Substitutional P on the Se site (P_{Se}) (site 4 of 4) in In3Ga5Te4Se4 [Pm] (sublattice concentration 1/8) was studied in HSE06+D3(BJ), where its calculated largest energy gap near the Fermi level equals 0.754 eV and its calculated occupied-unoccupied gap equals 0.000 eV. A neutral vacancy on the At sublattice (V_{At}) (7-fold site) in BaH2At [Cm] (32-atom simulation cell) was studied in HSE (remark: doubtful: it relaxed to a cell whose proportions differ from the given one's by over 8%), where its calculated largest energy gap near the Fermi level equals 2.764 eV, its calculated occupied-unoccupied gap equals 0.999 eV, its net spin magnetic moment per cell equals 1 μ_B and its largest on-site spin moment equals 0.024 μ_B. Li3RuO4 [P2/c] was studied in DD-r2SCANH, where its calculated largest energy gap near the Fermi level equals 2.659 eV, its calculated occupied-unoccupied gap equals 2.659 eV and its largest on-site spin moment equals 1.700 μ_B. Experiment gives WO3 (hexagonal, P6/mmm) an optical gap of 3.17 eV (nanostructure, hydrothermal nanosheet film grown with 20% ethanol, UV-Vis Tauc plot). Within HSE, hexagonal WO3 [P6/mmm] is found to have a calculated largest energy gap near the Fermi level of 1.750 eV and a calculated occupied-unoccupied gap of 1.750 eV. Within HSE, a neutral Li interstitial (Li_{i}) in YF3 [P-3c1] (24-atom simulation cell) (remark: doubtful: a hybrid seldom loses a moment, so this one has probably kept a false state from its start) is found to have a calculated largest energy gap near the Fermi level of 9.777 eV, a calculated occupied-unoccupied gap of 0.000 eV, a net spin magnetic moment per cell of 0.000 μ_B and a largest on-site spin moment of 0.000 μ_B. When undoped Bi2Ti4O11 (monoclinic, C2/c) is measured, the optical gap is 3.24 eV (powder, UV-Vis diffuse reflectance). Within HSE, substitutional Zr on the Ti site (Zr_{Ti}) (site 2 of 2) in beta-Bi2Ti4O11 (sublattice concentration 1/8) is found to have a calculated largest energy gap near the Fermi level of 3.626 eV and a calculated occupied-unoccupied gap of 3.626 eV. Within HSE06+D3(BJ), a neutral vacancy on the Se sublattice (V_{Se}) in BaSeS [Cmcm] (30-atom simulation cell) is found to have a calculated largest energy gap near the Fermi level of 2.122 eV and a calculated occupied-unoccupied gap of 2.122 eV. A neutral vacancy on the Sc sublattice (V_{Sc}) in ScTaO4 [P2/m] (24-atom simulation cell) was studied in HSE06+D3(BJ), where its calculated largest energy gap near the Fermi level equals 3.183 eV, its calculated occupied-unoccupied gap equals 0.000 eV, its net spin magnetic moment per cell equals 3 μ_B and its largest on-site spin moment equals 0.420 μ_B. Within HSE, a neutral vacancy on the Te sublattice (V_{Te}) (next to 2 Ga and 1 In) in InGaTe3 [P1] (30-atom simulation cell) is found to have a calculated largest energy gap near the Fermi level of 1.146 eV and a calculated occupied-unoccupied gap of 1.146 eV. Within BEEF-vdW, substitutional Cl on the S site (Cl_{S}) (next to 1 Ag, 1 Sc and 2 Sn) in ScAgSnS4 [Imma] (sublattice concentration 1/16) is found to have a calculated largest energy gap near the Fermi level of 0.207 eV and a calculated occupied-unoccupied gap of 0.000 eV. Within HSE, substitutional Bi on the As site (Bi_{As}) (site 1 of 2) in RuAsSe [P21] (sublattice concentration 1/12) is found to have a calculated largest energy gap near the Fermi level of 1.578 eV and a calculated occupied-unoccupied gap of 1.578 eV. Substitutional Sc on the Ba site (Sc_{Ba}) in Ruddlesden-Popper Ba2ZrO4 (sublattice concentration 1/10) was studied in r²SCAN, where its calculated largest energy gap near the Fermi level equals 3.736 eV and its calculated occupied-unoccupied gap equals 0.000 eV. Fe substituting for Ni in Ni2SiO4 [Fd-3m] (1 in 8) was studied in r2SCAN+rVV10 (remark: doubtful), where its calculated largest energy gap near the Fermi level equals 1.261 eV. Within M06-HF, HfAuAl [F-43m] is found to have a calculated largest energy gap near the Fermi level of 5.239 eV and a calculated occupied-unoccupied gap of 5.239 eV. Within GGA-PBEsol, neutral Pt on the Sn site (Pt_{Sn}) (next to 4 S and 2 Se) in SnPtS3Se [C2/m] (48-atom simulation cell) is found to have a calculated largest energy gap near the Fermi level of 0.675 eV and a calculated occupied-unoccupied gap of 0.675 eV. A neutral vacancy on the Ga sublattice (V_{Ga}) in Ga2AlBN4 [P-42m] (32-atom simulation cell) was studied in r2SCAN+D4, where its calculated largest energy gap near the Fermi level equals 2.096 eV. Within r²SCAN, the neutral P self-interstitial (P_{i}) in Ga6Al2P5As3 [Pm] (32-atom simulation cell) is found to have a calculated largest energy gap near the Fermi level of 0.399 eV and a calculated occupied-unoccupied gap of 0.000 eV. In the lab, In3PAs2 (alloy, F-43m) shows a band gap of 0.7 eV (0 K, transmission edge and photoluminescence). In3PAs2 [Pm] was studied in r2SCAN0, where its calculated largest energy gap near the Fermi level equals 1.651 eV and its calculated occupied-unoccupied gap equals 1.651 eV. Within optB88-vdW, substitutional Al on the Hg site (Al_{Hg}) in CdHgS2 [R3m] (sublattice concentration 1/7) is found to have a calculated largest energy gap near the Fermi level of 0.414 eV and a calculated occupied-unoccupied gap of 0.000 eV. AcOBr [P4/nmm] was studied in DD-r2SCANH, where its calculated largest energy gap near the Fermi level equals 6.483 eV and its calculated occupied-unoccupied gap equals 6.483 eV. Ag substituting for Mg in MgZnSe2 [I-42d] (1 in 8) was studied in GGA-PBEsol, where its calculated largest energy gap near the Fermi level equals 1.517 eV and its calculated occupied-unoccupied gap equals 0.000 eV. Within r²SCAN, Mg2Zn2SeTe3 [Pm] is found to have a calculated largest energy gap near the Fermi level of 1.330 eV and a calculated occupied-unoccupied gap of 1.330 eV. BaY2O4 [Fd-3m] was studied in HISS, where its calculated largest energy gap near the Fermi level equals 5.533 eV and its calculated occupied-unoccupied gap equals 5.533 eV. Within GGA-PBEsol, a neutral vacancy on the Sb sublattice (V_{Sb}) in Sr2LaSbO6 [P21/c] (40-atom simulation cell) (remark: doubtful: the cell isn't fully relaxed) is found to have a calculated largest energy gap near the Fermi level of 3.047 eV and a calculated occupied-unoccupied gap of 0.000 eV. Within DSH, Cd4HgZn3Se8 [P3m1] is found to have a calculated largest energy gap near the Fermi level of 1.503 eV and a calculated occupied-unoccupied gap of 1.503 eV. MgZnS2 [P-4m2] (under +1.5% of biaxial strain in the (001) plane) was studied in RS-DDH, where its calculated largest energy gap near the Fermi level equals 4.062 eV and its calculated occupied-unoccupied gap equals 4.062 eV. HfZrSn2S8 [C2/m] was studied in GGA-PBEsol, where its calculated largest energy gap near the Fermi level equals 0.316 eV and its calculated occupied-unoccupied gap equals 0.316 eV. Within HSE, substitutional Zn on the Fe site (Zn_{Fe}) in calcite-type FeBO3 (sublattice concentration 1/8) is found to have a calculated largest energy gap near the Fermi level of 2.943 eV, a calculated occupied-unoccupied gap of 0.000 eV, a net spin magnetic moment per cell of 4 μ_B and a largest on-site spin moment of 4.249 μ_B. La2CoNiO6 [R-3] was studied in N12-SX (remark: doubtful), where its calculated largest energy gap near the Fermi level equals 1.248 eV. Mg12CSe11 [P1] (close dopant pair) was studied in r2SCAN0 (remark: doubtful), where its calculated largest energy gap near the Fermi level equals 2.843 eV. Y2In3Al3N8 [P-4] was studied in HSE, where its calculated largest energy gap near the Fermi level equals 2.243 eV and its calculated occupied-unoccupied gap equals 2.243 eV. Within DFT-LDA, substitutional Sb on the Hg site (Sb_{Hg}) in Cd3HgS2Te2 [Amm2] (sublattice concentration 1/4) is found to have a calculated largest energy gap near the Fermi level of 0.497 eV and a calculated occupied-unoccupied gap of 0.000 eV.